DFT results

| compound | space group | case | method | remark | result | experimental value |
|---|---|---|---|---|---|---|
| SnReMoS6 | P3m1 | - | r2SCAN+rVV10 | - | mass per unit volume 5.598 g/cm3; ⟨dNN⟩ 2.458 Å; unit cell dimension a 3.428 Å; length of lattice vector c 17.30 Å; average nearest-neighbor distance at the 6-coordinate Re site 2.412 Å | - |
| TaMoRuCo5 | Pmm2 | - | SevenNet-0 (machine-learned potential) | without LO-TO splitting | maximum zone-center phonon frequency (no LO-TO splitting) 208 cm-1 | - |
| Cs2MnF4 | I4/mmm | - | r2SCAN+rVV10 | not the ground state | hole conductivity effective mass (directional harmonic mean) 1.255 mₑ; largest local spin magnetic moment μ_spin 4.400 μB | - |
| Hg2GeS4 | I-42m | - | evGW0@r2SCAN | - | E_onset (α = 10 μm⁻¹) 3.161 eV; R(589 nm) 21.57 %; RI at 589 nm 2.734; k at 589 nm 0.007; RI at 193 nm 2.362; k at 193 nm 1.054 | - |
| PbCl2-type CdF2 | - | - | DFT-r2SCAN | - | theoretical electronic band gap 3.66 eV | CdF2 (Fm-3m): band gap 8.0 eV (approximate value) |
| KBaAs | F-43m | - | SOGGA | doubtful | low-frequency dielectric constant 10.5 | - |
| CuNiO2 | R-3m | - | DFT-r2SCAN | - | volume 10.3 Å³/atom | - |
| La4BiSbSe2 | P2/m | - | SevenNet-l3i5 (machine-learned potential) | - | K0 57 GPa | - |
| C20H10N2 | P-1 | at 4 GPa | rVV10 | doubtful: the cell isn't fully relaxed | volume 8.5 Å³/atom | C20H10N2 (P-1) at ambient pressure: volume 10.24 Å³/atom (100 K, diffraction) |
| WPd7 | I4/mmm | at 6 GPa | DFT-PBEsol | - | volume 14.2 Å³/atom | - |
| Ge2SeTe | - | sheet, +0.75% biaxial strain in its plane | DFT-PBEsol | doubtful | E_vac − E_CBM 3.65 eV | - |
| InIrLi2 | I4/mmm | - | AM05 | doubtful | density of states N(E) averaged over approximately EF ± 0.2 eV 0.372 states/eV per atom; average electron speed at the Fermi level 7.206 10⁵ m/s | - |
| SrCuIn3 | I4mm | - | TM | - | density of states N(E) averaged over approximately EF ± 0.2 eV 0.381 states/eV per atom | - |
| L12-ordered Cu3Ag | - | - | PET-OMat-S (machine-learned potential) | without LO-TO splitting | maximum zone-center phonon frequency (no LO-TO splitting) 215 cm-1 | - |
| SrY2S3 | P-3m1 | P3m1-type order, 17% pairs of dissimilar atoms | MACE-MPA-0 (machine-learned potential) | - | formation energy per atom -2.03 eV atom⁻¹ | - |
| ZnWN2 | P63/mmc | - | DFT-HSE06 | without LO-TO splitting | maximum zone-center phonon frequency (no LO-TO splitting) 772 cm-1 | - |